First-principles data

r2SCAN0 gives rhombohedral AgAsSe2 (R-3m, no. 166) a unit cell dimension a of 3.870 Å and a cell length c of 19.752 Å. As measured, it has a = 3.915, c = 20.376 Å (diffraction).
AM05 gives Ca2CuO3 (Immm) a calculated bandgap energy of 0.00 eV. In the lab, it shows a band gap of 1.7 eV (electron spectroscopy).